DFT results

| Formula | Space group | System | Method | Remark | Volume [Å3/atom] | measured |
|---|---|---|---|---|---|---|
| SrAgAsO4 | Cmcm | - | vdW-DF-cx | - | 15.3 | - |
| BaAu<sub>2</sub>GaIn | F222 | - | GGA-PBEsol | - | 24.1 | - |
| Lu<sub>4</sub>O<sub>4</sub>HF<sub>3</sub> | Pm | - | r²SCAN | - | 12.3 | - |
| ordered HgS<sub>0.25</sub>Se<sub>0.5</sub>Te<sub>0.25</sub> | I-42m | - | Stillinger-Weber (force field) | - | 28.6 | - |
| RbNaCdO2 | C2/m | - | GGA-PBEsol | - | 17.7 | - |
| ZrAs | R3m | - | HSEsol | - | 19.7 | ZrAs (P63/mmc): volume 20.16 Å³/atom (diffraction) |
| ordered Mg<sub>0.5</sub>Zn<sub>0.5</sub>O | R3m | under 4 GPa | AM05 | - | 11.6 | - |
| phenacite-type Ge<sub>3</sub>N<sub>4</sub> | - | under 10 GPa | HSE | - | 11.7 | - |
| MgScTa | P3m1 | - | HSE | - | 21.1 | - |
| Cd<sub>3</sub>Cu | Pmm2 | - | r²SCAN | - | 18.5 | - |
| MgAg<sub>4</sub>Sn | F-43m | - | OFR2 | - | 19.1 | - |
| Ni<sub>5</sub>PtCu<sub>4</sub>Ga<sub>2</sub> | C2/m | - | BEEF-vdW | - | 12.4 | - |
| GaBr<sub>2</sub>I | P-1 | under 2 GPa | PET-MAD-S 1.6+D3(BJ) (machine-learned potential) | - | 30.6 | - |
| Ag2Pd2AuSn | P1 | - | HSE | - | 17.2 | - |
| NbPtIr<sub>4</sub> | F-43m | - | r²SCAN | - | 15.7 | - |
| Se<sub>2</sub>S | C2 | +1% (010) biaxial strain | HSE06+D3 | - | 29.5 | - |
| bcc SF6 | Im-3m | at 8 GPa | r2SCAN+D3(BJ) | - | 10.8 | SF6 (C2/m) at ambient pressure: volume 12.64 Å³/atom (diffraction) |
| Mg2PbSe2S | C2/m | - | MACE-MPA-0+D3(BJ) (machine-learned potential) | - | 21.8 | - |
| In<sub>5</sub>GaAs<sub>3</sub>PSb<sub>2</sub> | P1 | - | HSE | - | 29.0 | - |
| SrPtAl<sub>3</sub> | I4mm | - | PET-OMAD-S (machine-learned potential) | - | 20.4 | - |
| hexagonal MnCoGe | - | - | PET-OMat-S (machine-learned potential) | - | 12.3 | - |
| Ga<sub>3</sub>P<sub>2</sub>As | Imm2 | - | PET-MAD-S 1.6 (machine-learned potential) | - | 21.1 | - |
| defect chalcopyrite CdGa<sub>2</sub>Te<sub>4</sub> | - | - | GGA-PBEsol | - | 31.4 | volume 31.32 Å³/atom (diffraction) |
| CsTbS2 | P63/mmc | - | SevenNet-l3i5 (machine-learned potential) | - | 29.7 | - |
| AuAl | Pm-3m | - | GGA-PBEsol | - | 16.1 | - |
| Ga7P4Sb3 | R3m | - | BEEF-vdW | - | 24.9 | - |
| TaAu<sub>5</sub> | C2/m | under 12 GPa | r²SCAN | - | 16.5 | - |
| Ge3Si5 | I-42m | - | r2SCAN+rVV10 | - | 21.0 | - |
| KIrS2 | P-3m1 | - | PET-OMat-S (machine-learned potential) | - | 20.8 | - |
| In<sub>2</sub>AlNSb<sub>2</sub> | P3m1 | - | r2SCAN-L | - | 26.1 | - |
| Pt<sub>4</sub>Pd<sub>6</sub>LiNi | I4/mmm | - | GGA-PBEsol | - | 14.0 | - |
| LaScP | I4/mmm | - | r2SCAN-L | doubtful: the cell isn't fully relaxed | 23.5 | - |